First-principles data

Compound	Symmetry	Case	Method	Remark	Result	experiment
Al4CuPt	I422	tin substitutional on aluminum (Sn(Al)), 1 in every 16 substituted	PBE	doubtful: it includes the strain energy of another functional's geometry	substitution energy 0.61 eV	-
AuCuSn2	P-3m1	-	PBEsol	-	volume 20.3 Å³/atom	-
Fe5O8Zn	F-43m	-	PBEsol	not the ground state	volume 9.4 Å³/atom	-
(100) N-melilite La2N4O3Si3 surface	-	7.8 Å thick layer	PBE	-	ionization potential 3.70 eV	-
ordered GaTe0.5Se0.5	-	two-dimensional structure	revPBE+D3(BJ)	doubtful	electron affinity 3.44 eV	-
(110) cubic indium(III) phosphide surface	F-43m	12.5 Å thick layer	vdW-DF2	-	electron affinity 4.23 eV	electron affinity 4.4 eV ((110) face, derived from the photoelectric threshold)
ordered MoS1.5Se0.5	-	two-dimensional structure	WC	doubtful	electron affinity 4.19 eV	-
(110) α-lanthanum dicarbide surface	-	5.6 Å thick layer	PBE	-	density of states within about 0.2 eV of the Fermi level 0.318 states/eV per atom	-